With r²SCAN, we obtain for Fe7Sc4Si6 in Im-3m, cubic a volume of 13.9 Å³/atom. Calculations on CoLiBr2F in C2/m, monoclinic with r²SCAN+U (remark: the magnetic order is undecided) yield a magnetic moment of 0.12 μB/atom. Calculations on the (10-11) surface of Ca3AgCoFe3O12 in R3 with r²SCAN yield a surface energy of 1.01 J/m2. With r²SCAN, we obtain for the (01-18) facet of Sn2In2BaSb2 in R-3m, rhombohedral (remark: perhaps lowered by a distortion) a surface energy of 0.50 J/m2. With r²SCAN+rVV10, we obtain for AlCrO4F in P41212 a magnetic moment of 0.00 μB/atom. Calculations on PtNiDyO4 in P2, monoclinic with r²SCAN+U yield a density of 9.07 g/cm³ and an energy above competing phases of 334 meV/atom. Calculations on Ga2MnV3N2 in P6_3/mmc, hexagonal with r²SCAN yield a bulk modulus of 158 GPa. With the learned potential PET-MAD, at its own relaxed structure and not DFT's, we obtain for Cu5Zr3 in Cmce, orthorhombic a volume in a learned potential, at its own relaxed structure of 16.04 Å³ per atom, a formation energy in a learned potential, at its own relaxed structures of -0.078 eV per atom and an energy above rivals in a learned potential, at its own relaxed structures of 107 meV per atom. With HSE, we obtain for Y3BO3N2 in P-6m2, hexagonal a calculated least direct gap of 3.98 eV. With r²SCAN, we obtain for Ca7B2 in P6_3/m, hexagonal a magnetic moment of 0.00 μB/atom. Calculations on Be8MgP6 in P2/c, monoclinic with diffusion Monte Carlo on cohesion (with LDA's fixed nodes, against r²SCAN) yield a correction by diffusion Monte Carlo to the cohesive energy of -0.30 eV per atom. Calculations on CuNb3 in Pm-3n, cubic with r²SCAN yield a bulk modulus of 176 GPa. Calculations on Ag3BaP in Cmcm, orthorhombic with r²SCAN yield a volume of 24.3 Å³/atom. With HSE, we obtain for Au2RaS2 in I4_1/amd, tetragonal a calculated band gap of 2.73 eV. With r²SCAN, we obtain for VTaTi2N6 in P4mm, tetragonal a volume of 10.8 Å³/atom. Calculations on SnHgLi2Se4 in Pmn2_1, orthorhombic with r²SCAN+rVV10 yield a bulk modulus of 35 GPa. Calculations on RuCu2O6 in P-1, triclinic with r²SCAN yield a volume of 11.4 Å³/atom. With r²SCAN+U, we obtain for KFe2Ti4O11(OH) in C2/m a bulk modulus of 102 GPa. Calculations on Be5CN2 in R-3m, rhombohedral with r²SCAN yield a volume of 6.5 Å³/atom. Measurements on MnBr2 (CdI2 type, P-3m1) find a density of 4.385 g/cm³ (298 K, pycnometry in toluene). With r²SCAN+U+rVV10, we obtain for MnBr2 in R-3, rhombohedral a density of 4.35 g/cm³ and an energy above competing phases of 45 meV/atom. With derived from the RPA on the volume (on r²SCAN's orbitals), we obtain for Hf2CdSrO6 in Pmn2_1, orthorhombic a density by the RPA of 8.38 g/cm³. Calculations on Y2MgZrO6 in R3 with r²SCAN yield a formation energy of -3.58 eV/atom. With r²SCAN, we obtain for the (102) surface of Sc2NiCu in P4/mmm (no spin) a work function of 3.49 eV. With r²SCAN, we obtain for NiHgNa4O3 in P4/mmm, tetragonal a volume of 15.6 Å³/atom. Calculations on InV3 in Pm-3n, cubic with GGA-PBEsol yield a formation energy of 0.13 eV/atom. Calculations on VSr5Sb4 in C2, monoclinic with r²SCAN yield a magnetic moment of 0.00 μB/atom. With r²SCAN, we obtain for In3CuSi2 in P6_3/mmc, hexagonal a formation energy of 0.19 eV/atom. Calculations on K2Cd4MnO16ClH8 in P2_1, monoclinic with HSE yield a calculated least direct gap of 1.86 eV and a calculated band gap with spin-orbit coupling of 1.83 eV. Experimentally, IrMn (P4/mmm) has a volume of 13.53 Å³/atom (diffraction). With r²SCAN, we obtain for IrMn in P6_3/mmc, hexagonal a volume of 13.8 Å³/atom. With r²SCAN, we obtain for MoBa2N2 in I4/m, tetragonal a formation energy of -0.64 eV/atom. With r²SCAN, we obtain for GaGe3N5 in Pm, monoclinic (no spin) a formation energy of -0.23 eV/atom. Calculations on RuYO4 in P2_1/c, monoclinic with HSE yield a calculated band gap of 1.93 eV.